Calculated properties

| Crystal | Space group | experimental value | Functional | Formation energy [eV/atom] |
|---|---|---|---|---|
| CaCu3Zn2 | Cmmm | - | r2SCAN meta-GGA | -0.20 |
| AuGaLi$_2$ | #216 | - | r2SCAN meta-GGA | -0.53 |
| O$_4$Sr$_3$Zn | #167 | - | r2SCAN meta-GGA | -2.59 |
| C$_3$Ho$_2$W$_2$ | #12 | - | r2SCAN meta-GGA | -0.47 |
| TaW$_7$ | #123 | - | optB86b-vdW | -0.05 |
| CuNbTi | #129 | - | r2SCAN meta-GGA | -0.07 |
| C$_4$I$_{15}$La$_{10}$ | #2 | - | r²SCAN+rVV10 | -1.49 |
| Cr$_2$Mg$_3$O$_{12}$Si$_3$ | #230 | - | r2SCAN meta-GGA | -2.86 |
| La$_2$SrTe$_3$ | #164 | - | r²SCAN+rVV10 | -1.89 |
| HfMoSb$_4$ | #8 | - | r2SCAN meta-GGA | -0.24 |
| F$_6$Na$_3$Rh | #225 | - | r²SCAN+rVV10 | -2.49 |
| Ba$_5$Ga$_6$O$_{14}$ | #36 | - | r²SCAN+rVV10 | -2.55 |
| CN$_2$O$_2$Y$_2$ | #164 | - | rev-vdW-DF2 | -2.32 |
| InNi$_3$ | #194 | formation enthalpy = -47.1 kJ/mol (at 298 K) | r2SCAN meta-GGA | -0.06 |
| HfTe3O8 | Ia-3 | - | HSE06 hybrid DFT | -1.64 |
| Au$_3$LaSi$_2$ | #63 | - | r2SCAN meta-GGA | -0.60 |
| Cu$_3$RbSe$_2$ | #12 | - | HSE06 hybrid DFT | -0.59 |
| N$_2$SrZr | #166 | - | r2SCAN meta-GGA | -1.56 |
| Tb2SeS2 | Pnma | - | HSEsol | -2.32 |
| Cu$_6$GeO$_8$ | #166 | - | r²SCAN+U | -0.88 |
| Ba3Sc(CO3)F7 | Cmcm | - | HSE06+D3 | -3.61 |
| Gd2O2Se | P-3m1 | - | r2SCAN meta-GGA | -3.34 |
| beta-N$_4$Si$_3$ | #176 | formation enthalpy = -828 kJ/mol (powder, 298.15 K, fluorine combustion calorimetry) | HSE06 hybrid DFT | -1.19 |
| Na$_3$O$_{15}$Si$_6$Y | #12 | - | r2SCAN meta-GGA | -2.98 |